Q: What does SevenNet-l3i5 (machine-learned potential) give for HfZrTiN₃ [P3m1, trigonal] (under uniaxial strain of -1% in the [0001] direction)?
A: The cell volume per atom is 11 Å3/atom.

Task: estimate the r²SCAN result for GeSi₃ [P3m1, trigonal].
Answer: incompressibility 91 GPa

Q: What does PBEsol give for Cd₂HfO₄ [Pbam, orthorhombic]?
A: The CBM effective mass is 0.22 m_e.

Task: estimate the r²SCAN result for ZrTaC₂ [R3̄m, rhombohedral].
Answer: DOS near EF (about ±0.2 eV) 0.271 states/eV per atom and Fermi velocity averaged over the Fermi surface 7.652 10⁵ m/s

Task: estimate the PET-MAD-S 1.6 (machine-learned potential) result for Ir2Pt2AlAs [P4mm].
Answer: min. optical phonon freq. at Γ (imag. as negative) -26.48 cm^-1

Q: What does r²SCAN give for a freestanding sheet of PtTaVS₆?
A: The DOS near EF (about ±0.2 eV) is 0.462 states/eV per atom, the near-EF spin polarization is 100 % and the maximum atom-resolved spin moment is 1.680 Bohr magnetons.

Task: estimate the PBEsol result for TiNbCP [R3m, rhombohedral] (remark: without LO-TO splitting).
Answer: top zone-centre optical mode 588 cm^-1

Task: estimate the r2SCAN+D3(BJ) result for In₃GaTe₂Se₂ [P3m1, trigonal] (+0.8% equibiaxial strain in (0001)).
Answer: strain energy Es 0.889 meV/atom and direction-averaged in-plane stress σip (positive for tension) 0.595 GPa

As measured, unstrained LiNbO3 (R3c) has a smallest direct gap of 3.9 eV (single crystal, 298 K, direct transition).
Task: estimate the WC result for paraelectric LiNbO₃ (+3% equibiaxial strain in (0001)).
Answer: calculated Eg^dir 2.416 eV

Experimentally, BaF2 (Fm-3m) has a volume of 19.86 Å³/atom (diffraction).
Task: estimate the MS2 result for cubic BaF2 [Fm-3m].
Answer: cell volume per atom 20 Å3/atom

Task: estimate the WC result for Fe₄Co₅Ni [P4/mmm, tetragonal].
Answer: total magnetic moment per atom 2.0 μB per atom

Task: estimate the PBEsol result for a sheet of PbS (remark: without LO-TO splitting).
Answer: top zone-centre optical mode 268 cm^-1

Task: estimate the MACE-MPA-0+D3(BJ) (machine-learned potential) result for Sb₂SSeI₂ [Pmn2₁, orthorhombic] (ε = +2.4% along [010], all other strain components zero).
Answer: strain energy Es 1.644 meV/atom and applied uniaxial stress (σ > 0 for tension) 0.677 GPa

Task: estimate the LDA result for Ge₃Si₃N₈ [R3, rhombohedral] (remark: doubtful: it includes the strain energy of another functional's geometry).
Answer: formation energy -1.0 eV per atom

Experiment gives Ag3Sb (Pmm2) a formation enthalpy of -0.5199 kJ/mol (powder, EMF).
Q: What does LDA give for Ag₃Sb [Pmm2, orthorhombic]?
A: The formation energy is 0.1 eV per atom.

Task: estimate the PBE+D3(BJ) result for Cs₃As [Fm3̄m, cubic] (pressure: 2 GPa).
Answer: ν_VRH 0.348

When ZnO (P63mc) is measured, the highest zone-centre phonon is 552 cm⁻¹ (the silent B1 mode, at 10 K, by inelastic neutron scattering, on a single crystal).
Task: estimate the Tersoff (force field) result for wurtzite ZnO (under uniaxial strain of +2.4% in the [0001] direction) (remark: without LO-TO splitting).
Answer: top zone-centre optical mode 654 cm^-1

Measurements on SnO2 (P42/mnm) find a volume of 11.92 Å³/atom (diffraction).
Q: What does revPBE+D3(BJ) give for anatase-type SnO₂?
A: The cell volume per atom is 14 Å3/atom.

When Ti (P63/mmc) is measured, the volume is 17.66 Å³/atom (diffraction).
Q: What does GFN1-xTB (tight binding) give for α-Ti [P63/mmc]?
A: The cell volume per atom is 18 Å3/atom.

Task: estimate the SevenNet-l3i5 (machine-learned potential) result for rock-salt BaS [Fm3̄m, cubic] (ε_biax = +1.5% in the (001) plane, all other strains zero).
Answer: strain energy Es 4.407 meV/atom and direction-averaged in-plane stress σip (positive for tension) 1.328 GPa

Task: estimate the PBE+U result for GdAu₄C₄ [P4₂/nnm, tetragonal].
Answer: maximum atom-resolved spin moment 7.010 Bohr magnetons

Q: What does WC give for TiGe₂O₆ [C2, monoclinic]?
A: The cell volume per atom is 14 Å3/atom.

Q: What does PBE give for Cu3Au-type Pt₃In?
A: The DOS near EF (about ±0.2 eV) is 0.778 states/eV per atom and the Fermi velocity averaged over the Fermi surface is 3.844 10⁵ m/s.

Q: What does MACE-MPA-0 (machine-learned potential) give for Cd₂Mn₂PAs [P4mm, tetragonal]?
A: The cell volume per atom is 17 Å3/atom.